Calculated properties

Task: estimate the LAK result for As2 Ge1 Mg1 (I-42d) (remark: doubtful: it includes the strain energy of another functional's geometry).
Answer: formation energy -0.34 eV/atom

Q: What does GGA-PBEsol give for Pb2 S1 Se1 (P4/nmm)?
A: The formation energy is -0.54 eV/atom.

Q: What does r2SCAN+D3(BJ) give for Bi1 I1 Te1 (P3m1)?
A: The formation energy is -0.53 eV/atom.
In the lab, it shows a formation enthalpy of -82.58 kJ/mol, or -0.2853 eV/atom (298 K, EMF data of Aliev and Babanly 2008).

Q: What does SevenNet-0+D3(BJ) (machine-learned potential) give for Ge3 O8 Si1 (P2)?
A: The formation energy is -1.96 eV/atom.

Q: What does r²SCAN give for Al1 As1 K2 Na1 P1 (Ima2) (remark: doubtful: it includes the strain energy of another functional's geometry)?
A: The formation energy is -0.72 eV/atom.

Q: What does PET-MAD-S 1.6 (machine-learned potential) give for a sheet of Se4 Ti1 Zr1 (P2/m) (1 layer) (remark: doubtful: it includes the strain energy of another functional's geometry)?
A: The formation energy is -1.39 eV/atom.

Task: estimate the GGA-PBE result for Ga2 Nb3 V3 (R32).
Answer: formation energy -0.15 eV/atom

Q: What does GGA-PBEsol give for manganochromite (Cr2MnO4) (remark: not the ground state)?
A: The formation energy is -1.84 eV/atom.

Task: estimate the WC result for GaB3P4 (P-43m).
Answer: formation energy -0.20 eV/atom

Q: What does PBE+D3(BJ) give for As2S3 (Pnma)?
A: The formation energy is -0.20 eV/atom.
In the lab, As2S3 (amorphous) shows a formation enthalpy of -0.139 eV/atom (298.15 K).

Q: What does PET-OMAD-S (machine-learned potential) give for Al1 As3 Ga1 In1 (Imm2)?
A: The formation energy is -0.30 eV/atom.

Q: What does GGA-PBE give for Co1 Cu1 Ni1 (P3m1) (remark: doubtful: it includes the strain energy of another functional's geometry)?
A: The formation energy is 0.08 eV/atom.

Q: What does PBE+D3(BJ) give for Br1 Ga1 S1 (Pmmn)?
A: The formation energy is -0.79 eV/atom.

Task: estimate the SevenNet-0 (machine-learned potential) result for O6 Pb1 Sr2 Zr1 (P4/mbm).
Answer: formation energy -2.49 eV/atom

Task: estimate the PET-OMat-S (machine-learned potential) result for N2 Nb1 V1 (P3m1).
Answer: formation energy -0.81 eV/atom

Task: estimate the PET-OMAD-S (machine-learned potential) result for Cl3 I1 Sr2 (P-6m2).
Answer: formation energy -2.16 eV/atom

Q: What does PET-MAD-S 1.6+D3(BJ) (machine-learned potential) give for AlGaPAs (I212121)?
A: The formation energy is -0.56 eV/atom.

Task: estimate the GGA-PBEsol result for B1 Ni1 Si2 Ti5 (Amm2).
Answer: formation energy -0.68 eV/atom

Q: What does AM05 give for Ag2 Cu2 In4 Ni3 Pd5 (Cm) (remark: doubtful: it includes the strain energy of another functional's geometry)?
A: The formation energy is -0.23 eV/atom.

Task: estimate the MACE-MPA-0 (machine-learned potential) result for FeMoSi2 (P21).
Answer: formation energy -0.36 eV/atom

Q: What does SevenNet-0+D3(BJ) (machine-learned potential) give for delta-GaSe (P63mc)?
A: The formation energy is -0.58 eV/atom.
Experimentally, GaSe (phase not stated) has a formation enthalpy of -161.2 kJ/mol.

Q: What does r²SCAN give for La3GaBr3 (Pm-3m)?
A: The formation energy is -1.72 eV/atom.

Task: estimate the GGA-PBEsol result for Cd1 Mg2 O4 Zn1 (Amm2).
Answer: formation energy -1.93 eV/atom

Task: estimate the PET-OMat-S (machine-learned potential) result for Pt1 S8 Sn1 Zr2 (C2/m) (remark: doubtful: it includes the strain energy of another functional's geometry).
Answer: formation energy -0.87 eV/atom